First-principles data

Formula, Symmetry, System, experimental value, Functional, Remark, Result
Ba2LaRuO6, R-3, -1.6% uniaxial strain along [1-100], "unstrained Ba2LaRuO6 (P-1): ordered moment = 1.96 μB (powder, for Ru, neutron diffraction)", hybrid DFT (HSE06), -, "largest spin moment on one atom 2.195 μB; energy relative to the unstrained cell 0.040 meV/atom; uniaxial stress, positive in tension -0.392 GPa"
Li8Cu, I4/mmm, -, -, PET-OMat-S (machine-learned potential), -, shear modulus (Hill average) 7.47 GPa; Young's modulus (Hill average) 19.62 GPa; elastic constant C11 29.62 GPa; elastic constant C12 7.86 GPa; elastic constant C13 14.97 GPa; elastic constant C33 22.64 GPa
BaAlCuS3, "Cmcm, No. 63", -, -, DFT (r2SCAN), -, volume 20.1 Å³ per atom
C2H6Cd, P21/c, -, -, HSE06+D3(BJ), doubtful: it includes the strain energy of another functional's geometry, energy of formation -0.01 eV per atom
Li2BaSiO4, I-42m, -, "Li2BaSiO4 (P63cm): volume = 12.55 Å³/atom (298 K, diffraction)", DFT (PBEsol), -, volume 12.2 Å³ per atom
Sr2MgBN3, "P4/mmm, No. 123", -, -, MACE-MPA-0 (machine-learned potential), -, bulk modulus 82 GPa
Sr2ZrSnO6, "P2_1/c, No. 14", -, -, BLYP, -, computed band gap 4.22 eV
PdPt2BiTe, P21/m, -, -, SCAN, "doubtful: the cells may differ in a second way, such as a distortion that only some of them made, so their differences needn't come from the stated change", density of states within about 0.2 eV of the Fermi level 0.506 states/eV per atom
AlS2, "P-1, No. 2", -, -, rev-vdW-DF2, -, bulk modulus 23 GPa
C4H5NO4Se, P-1, -, -, rVV10, -, computed band gap 2.48 eV
BaHTeI, "P6_3mc, No. 186", -, -, SevenNet-0 (machine-learned potential), without LO-TO splitting, top optical phonon 2130 cm⁻¹
CsHg4Bi3, "P4/mmm, No. 123", -, -, PET-OMat-S (machine-learned potential), -, bulk modulus 31 GPa
MnCd2, "P4/mmm, No. 123", at the lattice parameters of MnAl2, -, DFT (LDA), -, density of states within about 0.2 eV of the Fermi level 0.875 states/eV per atom; spin polarisation near the Fermi level -40.70 %; largest spin moment on one atom 1.855 μB
MgBe3Se4, "P-43m, No. 215", biaxially strained by +1.5% in the (001) plane, -, DFT (PBEsol), -, "hole mass (harmonic mean over directions) 0.461 m_e; energy relative to the unstrained cell 2.560 meV/atom; mean in-plane stress, positive in tension 1.446 GPa"
Li2MgCl4, Cmmm, -, -, DFT (r2SCAN), -, mean electron mass 0.41 electron masses
NbMo, "Pm-3m, No. 221", -, -, PET-OMat-S (machine-learned potential), -, volume 16.9 Å³ per atom